DFT results

Formula	Symmetry	Case	Theory	Remark	Result	measured
Sr₂TiSnO₆	P4/mmm	-	DFT-PBEsol	doubtful	orientationally averaged effective hole mass (harmonic average) 1.084 m_e	-
InGaS2	-	sheet, two layers, turned 180°, S over a hollow	rVV10	doubtful	ionisation energy 6.43 eV	-
rutile titanium dioxide	P4₂/mnm	-	PET-OMat-S (machine-learned potential)	-	volume per atom 10.7 Å^3/atom	volume = 10.39 Å³/atom (300 K, diffraction)
In₂AlGaP₄	Pc	2/2 superlattice	HSE06@PBE	-	calculated bandgap energy 1.75 eV	Al0.25Ga0.25In0.5P (alloy, F-43m): band gap = 2.25 eV (disordered alloy, at direct-indirect crossover composition)